Simulation summary

DFT (PBE) gives ordered NbAs0.5P0.5 [#44] a volume of 16.9 Å³ per atom. In experiments on SrF2 (Fm-3m), the volume is 16.26 Å³/atom (diffraction). DFT-LDA gives SrF2 [Pnma] a volume of 13.8 Å³ per atom. DFT (PBE) gives Ta2CSi [#59] (pressure: 12 GPa) a lattice constant a of 3.041 Å, a lattice constant b of 4.686 Å, a lattice constant c of 7.558 Å, a density of 12.39 g/cm³, a mean distance to the nearest neighbour of 2.230 Å and a mean distance from the Ta site to its first shell of neighbours of 2.193 Å. PET-OMat-S (machine-learned potential) predicts that CdCoO2 [R-3m] (+2.4% biaxial strain in the (0001) plane) has an energy relative to the unstrained cell of 8.692 meV/atom and a mean in-plane stress, positive in tension of 4.910 GPa. DFT-LDA predicts that yttrium scandate (YScO3) [#10] (biaxial ε∥ = +1%, (001) plane) has a mean electron effective mass of 1.86 electron masses. DFT (PBE) predicts that ordered Hf0.25Zr0.75S2 [#38] has a volume of 20.7 Å³ per atom. PET-MAD-S 1.6 (machine-learned potential) gives LiAgCl2 [#166] (-3% strain applied along the [0001] axis) an energy relative to the unstrained cell of 2.188 meV/atom and a uniaxial stress, positive in tension of -1.194 GPa. DFT (PBEsol) predicts that AsGaAlP3 [#156] has a volume of 21.7 Å³ per atom.